* Nb₄N₅ (I4/m): PET-OMAD-S (machine-learned potential) formation enthalpy -1.25 eV atom⁻¹
* Cr₄AlCuS₈ (F-43m): vdW-DF highest spin magnetic moment among all atomic sites 2.877 Bohr magnetons [measured: ordered moment 2.2 μB (for Cr, 2 K, powder neutron diffraction)]
* Al4GeO8 (C2/m), (001) surface, 15.1 Å film: PBE (remark: doubtful: it includes the strain energy of another functional's geometry) surface energy σ 1.69 J/m²
* CSi₂ (P-3m1): non-SCC DFTB (tight binding) (remark: doubtful: it relaxed to a cell whose proportions differ from the given one's by over 8%) atomic volume 15.3 Å³ per atom